- hexagonal yttrium orthoaluminate (P6_3/mmc), -2.4% uniaxial strain along [1-100], other dimensions held: r2SCAN calculated smallest direct gap 4.872 eV
- Mg2SnSe6S, sheet: GLLB-SC calculated band gap 2.86 eV
- GaMnLi2O4 (C2): r2SCAN largest spin moment on one atom 3.720 μB
- SnCdO2, ultrathin sheet: LDA mean in-plane Young's modulus of the sheet 20.74 N/m
- Ru2GeSi (P2_1), -1.5% uniaxial strain along [010]: PBE lattice constant a 4.834 Å, lattice constant b 4.745 Å, lattice constant c 4.852 Å, density 9.040 g/cm³, mean distance to the nearest neighbour 2.424 Å, shortest distance from Ge to its first shell of neighbours 2.450 Å
- SnZn4SiO8 (I-4): PBE0@PBE calculated band gap 4.37 eV
- Sr2ZrHfO6 (P4mm): LDA (remark: doubtful) hole mass (harmonic mean over directions) 1.341 m_e
- AlGa3N4 (Pm): RPBE mean electron mass 0.21 m_e
- tantalum (Im-3m): CHGNet 0.3.0 (machine-learned potential) longitudinal speed of sound in a polycrystal 3.755 km/s, transverse speed of sound in a polycrystal 1.282 km/s, elastic Debye temperature 164.6 K; vs experimental value: longitudinal speed of sound 4.16 km/s (300 K, Hill average of single-crystal elastic constants), transverse speed of sound 2 km/s (293 K), Debye temperature 240 K (calorimetric, limit at 0 K)
- ScLa (P4/mmm), -1% biaxial strain in the (001) plane: optB88-vdW lowest optical phonon at the zone centre (negative if imaginary) 145.6 cm⁻¹
- AlAg (R-3m), +2.4% uniaxial strain along [0001]: r2SCAN density of states within about 0.2 eV of the Fermi level 0.295 states/eV per atom, mean Fermi velocity 10.19 10⁵ m/s, energy relative to the unstrained cell 4.650 meV/atom, uniaxial stress, positive in tension 3.825 GPa
- Lu2ZnS4 (Fd-3m): HSE06@PBE calculated band gap 1.65 eV; vs experimental value: Lu2ZnS4 (olivine type, Pnma): band gap 3.7 eV
- 2H-tungsten diselenide (P6_3/mmc), -2% biaxial strain in the (0001) plane: r2SCAN0 calculated smallest direct gap 3.160 eV; vs experimental value: unstrained WSe2 (P63/mmc): smallest direct gap 1.69 eV (0 K, reflectance of the A exciton)
- Bi2S3 (R-3m), on the lattice of Bi2Se3: PBE+D3(BJ) (remark: doubtful) hole mass (harmonic mean over directions) 0.722 m_e
- CoPtTi2 (P4/mmm): PBEsol density of states within about 0.2 eV of the Fermi level 1.262 states/eV per atom
- ZnHgTe2 (R3m), -1% biaxial strain in the (11-20) plane: PBEsol volume 30.9 Å³/atom